Calculated properties

We ran PBEsol on Ti3GeN4O2 [P1] and found that its bulk modulus K is 91 GPa.

When Ti2CoAl [F-43m] is calculated with r²SCAN (remark: doubtful), the D(E) averaged from about 0.2 eV below to about 0.2 eV above EF is 0.738 states/eV per atom, the average electron speed at the Fermi level is 1.754 10⁵ m/s, the spin polarization around the Fermi energy is 93.01 % and the maximum local spin moment is 1.384 μB.

When nickel trialuminide (NiAl₃) [C2/m] is calculated with PET-OMAD-S (machine-learned potential) (remark: without LO-TO splitting), the highest Γ-point phonon frequency is 392 cm⁻¹.

We ran PBEsol on Ag₅AsBa₂SSe₅ [Cm] and found that its lowest zone-center optical phonon frequency (negative if imaginary) is -129.0 cm⁻¹.

We ran PBEsol on As₄O₃Rh₄S [Cm] (remark: without LO-TO splitting) and found that its highest Γ-point phonon frequency is 561 cm⁻¹.

When Li₂NaS₄Ta [P4̄2m] (biaxially strained by +3% in the (001) plane) is calculated with MACE-MPA-0 (machine-learned potential), the atomic volume is 34 A^3/atom.

We ran PET-OMat-S (machine-learned potential) on C2Ge7Si3 [P3m1] and found that its atomic volume is 19 A^3/atom.

In the lab, Zr3N4 (I-43d) shows a volume of 10.94 Å³/atom (diffraction). When spinel trizirconium tetranitride is calculated with r²SCAN, the atomic volume is 14 A^3/atom.

Measurements on unstrained Zn2V2O7 (C2/c) find a static permittivity of 9.67 (polycrystal, microwave dielectric measurement). When alpha-zinc pyrovanadate (+0.75% shear, axes [010] and [100]) is calculated with r²SCAN, the ε(0) is 9.

We ran PBEsol on FeMgPt₂ [P4/mmm] (biaxially strained by +1% in the (001) plane) and found that its lowest zone-center optical phonon frequency (negative if imaginary) is 83.49 cm⁻¹.

When Bi₂PS [R3̄m] (using the Bi₂AsS cell parameters) is calculated with r²SCAN, the D(E) averaged from about 0.2 eV below to about 0.2 eV above EF is 0.493 states/eV per atom and the average electron speed at the Fermi level is 8.274 10⁵ m/s.

When Cs2Ga2BrCl5 [P1] is calculated with HSE06, the calculated band-gap energy is 4.8 eV.

When AuNi₂Sn₂ [P3m1] is calculated with PBEsol, the C33 is 236.5 GPa, the C44 is 40.03 GPa, the Poisson's ratio (Voigt–Reuss–Hill average) is 0.353, the longitudinal wave speed cL in a polycrystal is 4.186 km s⁻¹, the polycrystalline transverse sound velocity is 1.994 km s⁻¹ and the Debye temperature derived from elastic moduli is 261.4 K.

When silicon(II) sulfide (SiS) [Cmc2₁] (biaxially strained by +2% in the (010) plane) is calculated with HSE06+D3(BJ), the lowest zone-center optical phonon frequency (negative if imaginary) is 26.91 cm⁻¹.

We ran B3LYP on K2ZnGeCl6 [R3] (+3% biaxial strain in the (10-10) plane) (remark: without LO-TO splitting) and found that its highest Γ-point phonon frequency is 333 cm⁻¹.

We ran r²SCAN on Pb7SnTe8 [Fm-3m] and found that its density ρ is 7.773 g/cm^3, its nearest-neighbor distance averaged over all atoms is 3.245 Å, its unit cell dimension a is 13.03 Å and its avg. NN distance at the Te site (6 neighbors) is 3.258 Å.